Calculated properties

optB88-vdW gives Sr₅Ga₂ (C2/c) (remark: doubtful: it includes the strain energy of another functional's geometry) a heat of formation of -0.28 eV/atom. DFT (r2SCAN) gives the (001) surface of TaAl (I41/amd) (10.7 Å film) an average nearest-neighbor distance of 2.780 Å, a separation of the film's two opposite outermost atomic planes of 8.614 Å and a shortest nearest-neighbor distance of 2.779 Å. DFT (r2SCAN) gives CaCu₂GaGe (Imm2) a length of lattice vector a of 4.038 Å, a lattice parameter b of 4.118 Å, a lattice constant c of 10.44 Å, a calculated density of 5.921 g/cm^3, an average nearest-neighbor distance of 2.555 Å and a shortest nearest-neighbor distance of 2.380 Å. DFT-PBEsol predicts that cubic barium metatitanate (Pm3̄m) has a cell volume per atom of 12.5 A^3/atom. In experiments on it, the volume is 13.61 Å³/atom (diffraction). SevenNet-l3i5 (machine-learned potential) gives Ir replacing Si in tantalum disilicide (P3₁12) (substitution level 1/18) a substitutional energy of 0.51 eV. HSEsol predicts that Zn₃S₂Te(100) (Imm2) (film thickness 9.9 Å) has a VBM depth below vacuum of 6.34 eV. r²SCAN+rVV10 gives Sn replacing Cu in chalcopyrite CuBSe₂ (substitution level 1/8) a substitutional energy of 3.60 eV. HISS predicts that Al₇As₄Sb₃ (Imm2) has a calculated maximum gap around the Fermi energy of 1.648 eV and a calculated E_gap (HOMO-LUMO) of 1.648 eV. In the lab, Al7As4Sb3 (alloy, F-43m) shows a band gap of 1.64 eV (film, photocurrent spectrum). DFT (r2SCAN) gives ScSbSe (P4/nmm) an average DOS within approximately ±0.2 eV of the Fermi level of 0.423 states/eV per atom. hybrid DFT (HSE06) predicts that Na₂MnSnSe₄ (P4̄) has a calculated maximum gap around the Fermi energy of 2.345 eV, a calculated E_gap (HOMO-LUMO) of 2.345 eV and a maximum atom-resolved spin moment of 4.498 μ_B. hybrid DFT (HSE06) predicts that ordered MgS₀.₆Te₀.₄ (Immm) has a calculated density of 3.759 g/cm^3, an average nearest-neighbor distance of 2.649 Å, a length of lattice vector a of 3.854 Å, a lattice parameter b of 5.533 Å, a lattice constant c of 19.59 Å and an average distance from Te to its 6 nearest neighbors of 2.903 Å. HSE12s gives Sc₅GeSe₃S₂ (Cm) an average DOS within approximately ±0.4 eV of the Fermi level of 0.188 states/eV per atom and an alloy formation enthalpy from the C2/m parent compounds Sc₅GeSe₅ and Sc₅GeS₅ of 6.884 meV/atom. DFT (r2SCAN) predicts that Zr₂AlSi₂(010) (C2/c) (film thickness 5.2 Å) has a calculated electronic band gap of 0.00 eV. DFT (r2SCAN) predicts that D024 TiPd3 (P63/mmc) has a heat of formation of -0.67 eV/atom. Measurements on it find a formation enthalpy of -260 kJ/mol (powder, direct synthesis calorimetry). HSEsol predicts that Cs₂BeO₂(010) (C2/m) (film thickness 8.8 Å) has a calculated min. direct gap of 2.996 eV. mBEEF predicts that NbMo₃S₂Se₆ (Cm) has an average DOS within approximately ±0.4 eV of the Fermi level of 0.280 states/eV per atom.